Calculated properties

In experiments on WSi2 (I4/mmm), the highest zone-centre phonon is 450 cm⁻¹ (film, Raman scattering). Calculations on tetragonal WSi2 [I4/mmm, #139] with GGA-PBE (remark: without LO-TO splitting) yield a highest optical phonon frequency at Γ of 437 cm⁻¹.
Calculations on NbB2 [P6/mmm, #191] (in the ZrB2 lattice) with r²SCAN (remark: without LO-TO splitting) yield a highest optical phonon frequency at Γ of 702 cm⁻¹.
In the lab, HgTe (zinc blende, F-43m) shows a highest zone-centre phonon of 116 cm⁻¹ (film, 1.5 K, resonant Raman scattering). With PBE+D3, we obtain for HgTe [P3_221, #154] (remark: without LO-TO splitting) a highest optical phonon frequency at Γ of 162 cm⁻¹.
Calculations on AlB2-type VB2 (under uniaxial strain of -0.8% in the [1-100] direction) with PET-OMat-S (machine-learned potential) (remark: without LO-TO splitting) yield a highest optical phonon frequency at Γ of 933 cm⁻¹.
Calculations on Cd3S2Te [P3m1, #156] (biaxially strained by -1% in the (0001) plane) with LDA (remark: without LO-TO splitting) yield a highest optical phonon frequency at Γ of 301 cm⁻¹.
With SevenNet-l3i5 (machine-learned potential), we obtain for K6TaNbO16 [C2] (remark: without LO-TO splitting) a highest optical phonon frequency at Γ of 940 cm⁻¹.
Calculations on NiFeTe2 [P-3m1, #164] with SevenNet-0 (machine-learned potential) (remark: without LO-TO splitting) yield a highest optical phonon frequency at Γ of 150 cm⁻¹.
Calculations on Au10YK [P6/mmm, #191] with PET-OMAD-S (machine-learned potential) (remark: without LO-TO splitting) yield a highest optical phonon frequency at Γ of 210 cm⁻¹.
With GGA-PBEsol, we obtain for Ti3AlC [Pm-3m] (remark: without LO-TO splitting) a highest optical phonon frequency at Γ of 709 cm⁻¹.
Calculations on ZnCdMgTe3 [P3m1, #156] with PET-OMAD-S+D3(BJ) (machine-learned potential) (remark: without LO-TO splitting) yield a highest optical phonon frequency at Γ of 292 cm⁻¹.
Calculations on MgHf2O5 [Cmcm] with MACE-MPA-0 (machine-learned potential) (remark: without LO-TO splitting) yield a highest optical phonon frequency at Γ of 682 cm⁻¹.
Calculations on Ga3In2N5 [R3m, #160] with MACE-MPA-0 (machine-learned potential) (remark: without LO-TO splitting) yield a highest optical phonon frequency at Γ of 677 cm⁻¹.
Calculations on AlGa3As4 [Amm2, #38] with GGA-PBE (remark: without LO-TO splitting) yield a highest optical phonon frequency at Γ of 350 cm⁻¹.
With PET-OMAD-S (machine-learned potential), we obtain for NbTaZrSi6 [P2, #3] (remark: without LO-TO splitting) a highest optical phonon frequency at Γ of 375 cm⁻¹.
In experiments on Si0.5Ge0.5 (diamond-type random alloy, Fd-3m), the highest zone-centre phonon is 490 cm⁻¹ (film, 300 K, Raman scattering). Calculations on wurtzite SiGe (biaxially strained by +3% in the (0001) plane) with LDA (remark: without LO-TO splitting) yield a highest optical phonon frequency at Γ of 377 cm⁻¹.
With CHGNet 0.3.0 (machine-learned potential), we obtain for SnSi7 [Amm2, #38] (+2% biaxial strain parallel to (001), zero out-of-plane strain) (remark: without LO-TO splitting) a highest optical phonon frequency at Γ of 360 cm⁻¹.
Calculations on SnPbO3 [P4mm, #99] with rev-vdW-DF2 (remark: without LO-TO splitting) yield a highest optical phonon frequency at Γ of 635 cm⁻¹.
In experiments on BN (hexagonal, P63/mmc), the highest zone-centre phonon is 1370 cm⁻¹ (Lorentz oscillator parameters from literature infrared data). With optB88-vdW, we obtain for BN [P-6m2, #187] (remark: without LO-TO splitting) a highest optical phonon frequency at Γ of 1375 cm⁻¹.
With MACE-MPA-0 (machine-learned potential), we obtain for InPdCd2 [F-43m, #216] (remark: without LO-TO splitting) a highest optical phonon frequency at Γ of 123 cm⁻¹.
Calculations on PVO4 [Cmmm, #65] with SevenNet-0 (machine-learned potential) (remark: not the ground state; without LO-TO splitting) yield a highest optical phonon frequency at Γ of 859 cm⁻¹.
With rigid-ion Morse (force field), we obtain for Ti2SnSr3O9 [P4/mmm, #123] (remark: without LO-TO splitting) a highest optical phonon frequency at Γ of 785 cm⁻¹.
Calculations on SnHfSrBaO6 [Pmmm, #47] with r²SCAN (remark: without LO-TO splitting) yield a highest optical phonon frequency at Γ of 795 cm⁻¹.
With GGA-PBEsol, we obtain for β-Mg3As2 [P-3m1] (-1% biaxial strain in the (10-10) plane) (remark: without LO-TO splitting) a highest optical phonon frequency at Γ of 288 cm⁻¹.
Calculations on Hf5SiN8 [F-43m] with GGA-PBEsol (remark: without LO-TO splitting) yield a highest optical phonon frequency at Γ of 840 cm⁻¹.